CBrN (Pmmn): theory against experiment

### Formation energy
| source | value | notes |
|---|---|---|
| measured | 33.58 kcal/mol, or 0.4854 eV/atom | formation enthalpy, 298 K |
| measured | 32.5 kcal/mol, or 0.47 eV/atom | formation enthalpy, 298 K, alkaline hydrolysis calorimetry |
| HSE06+D3 | 0.533 eV/atom | calculated |
| r2SCAN+rVV10 | 0.516 eV/atom | calculated |
| PET-MAD-S 1.6+D3(BJ) (machine-learned potential) | 0.362 eV/atom | calculated |
| r2SCAN+D3(BJ) | 0.384 eV/atom | calculated |
| PBEsol+D3(BJ)-ATM | 0.406 eV/atom | calculated |
| r2SCAN+D3(BJ)-ATM | 0.384 eV/atom | calculated |
| RPA@r2SCAN | 0.441 eV/atom | calculated |
| vdW-DF3-opt1 | 0.383 eV/atom | calculated |
| r2SCAN+D4 | 0.513 eV/atom | calculated |
| SevenNet-l3i5+D3(BJ) (machine-learned potential) | 0.34 eV/atom | calculated |
| rVV10 | 0.304 eV/atom | calculated |

### Highest zone-center phonon (calculated without LO-TO splitting)
| source | value | notes |
|---|---|---|
| measured | 2190 cm⁻¹ | polycrystal, 78 K, Raman |
| PBEsol+D3(BJ) | 2220 cm⁻¹ | calculated |
| HSE06+D3 | 2332 cm⁻¹ | calculated |
| PET-OMat-S+D3(BJ) (machine-learned potential) | 2220 cm⁻¹ | calculated |
| r2SCAN+D3(BJ) | 2244 cm⁻¹ | calculated |
| rVV10 | 2163 cm⁻¹ | calculated |

### Density
| source | value | notes |
|---|---|---|
| measured | 2.01 g/cm³ | 291 K |
| rVV10 | 2.745 g/cm³ | calculated |
| HSE06+D3 | 2.448 g/cm³ | calculated |
| r2SCAN+rVV10 | 2.76 g/cm³ | calculated |
| r2SCAN+D4 | 2.66 g/cm³ | calculated |